Computed values

Formula	Symmetry	System	Method	Remark	Result	experimental value
NiPd2	C2/m	at 16 GPa	r²SCAN	-	near-Fermi-level density of states (DOS, window half-width ≈ 0.2 eV) 0.802 states/eV per atom; spin polarization near E<sub>F</sub> -67.26 %; largest on-site spin moment 1.047 Bohr magnetons	-
BaPt2As	I-42d	-	BEEF-vdW	doubtful: it includes the strain energy of another functional's geometry	formation enthalpy -0.8 eV/atom	-
NiAlSn	F-43m	on the lattice of NiAlGe	GGA-PBEsol	doubtful: differences from other cells or methods may come from unequal k-meshes, smearings or other settings	Voigt–Reuss–Hill shear modulus 67.00 GPa; Hill Young's modulus E<sub>H</sub> 182.9 GPa; C11 326.3 GPa; C12 175.7 GPa; C44 61.99 GPa	-
LiIBr2	P63/mmc	-	HSE	-	theoretical smallest valence-to-conduction band gap at the same k-point 1.719 eV	-
monoclinic InSe	C2/m	-	r2SCAN+D3(BJ)	-	formation enthalpy -0.6 eV/atom	InSe (R3m): formation enthalpy -118 kJ/mol (at 298 K)
C6H14AgN4O12	P-1	-	MACE-MPA-0 (machine-learned potential)	doubtful: it includes the strain energy of another functional's geometry	formation enthalpy -0.9 eV/atom	-
tetragonal SnC<sub>9</sub>Si<sub>2</sub>	P-4m2	+2.4% strain applied along the [110] axis	r²SCAN	-	theoretical band gap 0.0 eV	-
tetragonal GaMnNb	I4mm	-	GGA-PBEsol	-	near-Fermi-level density of states (DOS, window half-width ≈ 0.2 eV) 1.109 states/eV per atom; Fermi-surface average of v<sub>F</sub> 1.929 10⁵ m/s; spin polarization near E<sub>F</sub> -3.37 %; Voigt–Reuss–Hill shear modulus 52.30 GPa; Hill Young's modulus E<sub>H</sub> 143.1 GPa; C11 259.1 GPa	-